Simulation summary

BCLa (I4mm, tetragonal), (100)-oriented surface, 8.0 Å film; GGA-PBEsol; calculated VBM–CBM gap: 0.38 eV
Li$_{2}$Si (R-3m, rhombohedral), neutral v$_{\mathrm{Si}}$ defect, 24-atom cell, Si-rich; GGA-PBEsol; ΔE$_{f}$: 1.14 eV
AuPd$_{2}$Sn$_{2}$ (P3m1, trigonal); PET-OMat-S (machine-learned potential); ΔH$_{f}$: -0.39 eV atom⁻¹
B$_{2}$CoFe$_{3}$ (Fmm2, orthorhombic), (110)-oriented surface, 5.3 Å film; LDA; work function Φ: 4.81 eV
IK$_{2}$MnP (Ima2, orthorhombic), neutral P$_{\mathrm{Mn}}$ defect, 30-atom cell; GGA-PBE (remark: not the ground state); avg. 1NN radial relaxation around the defect (+ outward, − inward): -0.181 Å; maximum host-atom displacement: 0.618 Å
GaInS$_{3}$ (R32, rhombohedral), (10-10)-oriented surface, 7.3 Å film; HSE06@PBE; calculated VBM–CBM gap: 2.43 eV [experimental value: bulk GaInS3 (P61): band gap 2.73 eV (imaging spectroscopic ellipsometry)]
MgN$_{2}$Si (R-3m, rhombohedral), (11-20)-oriented surface, 4.2 Å film; GGA-PBEsol; VBM depth below vacuum: 3.99 eV
RuCo3Al4 (P4/mmm), (110) surface, 10.1 Å film; GGA-PBEsol; near-Fermi-level density of states (DOS, window half-width ≈ 0.2 eV): 0.745 states/eV per atom
ordered Ta$_{0.5}$Nb$_{0.5}$N (Imm2, orthorhombic), (100)-oriented surface, 7.4 Å film; GGA-PBE; near-Fermi-level density of states (DOS, window half-width ≈ 0.2 eV): 0.532 states/eV per atom
W2Re2S4TeSe3 (Pm); PBE+D3(BJ); average nearest-neighbor distance around Se (CN = 3): 2.534 Å; average nearest-neighbor distance around Te (CN = 3): 2.733 Å
TiW2ReS8 (Pmm2); PBE+D3(BJ); mass per unit volume: 6.895 g cm⁻³; mean distance to the closest neighbouring atom: 2.394 Å; unit-cell parameter a: 3.191 Å; length of lattice vector b: 11.73 Å; lattice constant c: 5.523 Å; average nearest-neighbor distance around W (CN = 6): 2.407 Å
C$_{2}$HfNb (R-3m, rhombohedral), Ti$_{\mathrm{Nb}}$ defect, 1 in 7; AM05 (remark: doubtful: it includes the strain energy of another functional's geometry); ΔE$_{sub}$: -0.52 eV
delafossite CuLaO$_{2}$ (R-3m, rhombohedral), (11-20)-oriented surface, 7.7 Å film; HSE; electron affinity: 1.30 eV
Co$_{3}$Ru$_{2}$Si$_{5}$ (P4/mmm, tetragonal), Ir$_{\mathrm{Co}}$ defect (14-fold site), 1 in 12; GGA-PBE; near-Fermi-level density of states (DOS, window half-width ≈ 0.4 eV): 0.531 states/eV per atom
Bi2Sb2SeTe5 (Pm); PET-OMat-S+D3(BJ) (machine-learned potential); Hill shear modulus: 16.84 GPa; Hill-averaged Young's modulus: 43.15 GPa; VRH Poisson's ratio: 0.281
Zn2SSe (R3m), (11-20) surface, 7.9 Å film; HSE06@PBE; VBM depth below vacuum: 6.63 eV
AlAsGaN (P3m1, trigonal), neutral Al$_{\mathrm{Ga}}$ defect, 36-atom cell; GGA-PBEsol (remark: doubtful); near-Fermi-level density of states (DOS, window half-width ≈ 0.4 eV): 0.147 states/eV per atom
Al$_{5}$AsGaN$_{4}$P (P3, trigonal); r²SCAN; atomic volume: 13.7 Å^3/atom
alpha-AgGaO$_{2}$, neutral v$_{\mathrm{Ga}}$ defect, 28-atom cell, from the pure elements; MACE-MPA-0 (machine-learned potential); ΔE$_{f}$: 7.47 eV
ordered Na$_{2}$Se$_{2.5}$S$_{0.5}$ (Cm, monoclinic); GGA-PBEsol; calculated VBM–CBM gap: 0.55 eV
TiSe (Pnma), neutral Ti-on-Se antisite, 32-atom cell, Se-rich; GGA-PBEsol; ΔE$_{f}$: 7.36 eV
PdPt$_{3}$Si$_{4}$ (Pm, monoclinic), neutral v$_{\mathrm{Si}}$ defect (site 2 of 4), 32-atom cell, from the pure elements; GGA-PBEsol; ΔE$_{f}$: 1.01 eV
chalcopyrite CuGaSe$_{2}$, neutral v$_{\mathrm{Ga}}$ defect, 32-atom cell, from the pure elements; GGA-PBE; ΔE$_{f}$: 2.31 eV
NiSi (Pmmn, orthorhombic), (001)-oriented surface, 9.4 Å film; GGA-PBEsol; E$_{surf}$: 2.15 J/m2
F$_{2}$NbS (P4/mmm, tetragonal); GGA-PBE; unit-cell parameter a: 4.091 Å; lattice constant c: 4.713 Å
MgMn$_{4}$O$_{8}$ (R-3m, rhombohedral), neutral v$_{\mathrm{Mn}}$ defect (site 2 of 2), 26-atom cell; GGA-PBEsol; near-Fermi-level density of states (DOS, window half-width ≈ 0.4 eV): 0.374 states/eV per atom; spin polarization near the Fermi level: 1.32 %; total magnetic moment per cell: 17.99 Bohr magnetons; largest on-site spin moment: 2.211 Bohr magnetons
CdO$_{3}$Si (C2/m, monoclinic), (100)-oriented surface, 6.7 Å film; SevenNet-l3i5+D3(BJ) (machine-learned potential); E$_{surf}$: 0.34 J/m2
WMoCuAl5 (P4/mmm), neutral Al on the Cu site, periodic cell with 32 atoms; GGA-PBEsol; avg. 1NN radial relaxation around the defect (+ outward, − inward): 0.019 Å; maximum host-atom displacement: 0.069 Å
MgZnO2 (P-6m2), N substituting for O (next to 3 Mg and 2 Zn), 25% N; GGA-PBEsol (remark: doubtful: the moment doesn't fit the electron count, so bands are partly filled on this k-mesh); total magnetic moment per cell: 0.885 Bohr magnetons; largest on-site spin moment: 0.374 Bohr magnetons
ClINi (R3m, rhombohedral), sheet, 3 layers; PBE+D3(BJ); cleavage energy: 0.33 J/m2
CoMgZn3O5 (Imm2); GGA-PBE; mass per unit volume: 5.989 g cm⁻³; mean distance to the closest neighbouring atom: 2.139 Å; unit-cell parameter a: 3.027 Å; length of lattice vector b: 4.308 Å; lattice constant c: 15.28 Å; average nearest-neighbor distance around Zn (CN = 6): 2.161 Å
SbAs3P4 (P1); PBE+D3(BJ); average nearest-neighbor distance around Sb (CN = 3): 2.591 Å